According to DFT-HSE06, Zn2SeS (R3m, no. 160) (remark: doubtful: the cell may not be fully relaxed) has an enthalpy of formation of -0.5 eV atom⁻¹.

According to PET-OMAD-S (machine-learned potential), TaNb2Mo2Rh (I4mm, no. 107) (at 4 GPa) (remark: without LO-TO splitting) has a highest optical phonon frequency at Γ of 260 cm⁻¹.

As measured, AuSn (P63/mmc) has a volume of 22.35 Å³/atom (diffraction). According to DFT-r2SCAN, AuSn (R-3m, no. 166) has a mean atomic volume of 23 Å3/atom.

According to EAM (force field), TaCo2Al (Fm-3m, no. 225) (-1.5% biaxial strain in the (001) plane) has a strain energy of -1.163 meV per atom and a mean in-plane stress σ∥ (positive = tensile) of 1.199 GPa.